DFT results

Experiment gives unstrained TiSe (P63/mmc) a volume of 17.06 Å³/atom (diffraction).
Q: What does PBEsol give for NiAs-type titanium(II) selenide (+2% (11-20) biaxial strain)?
A: The volume is 16.9 Å³/atom.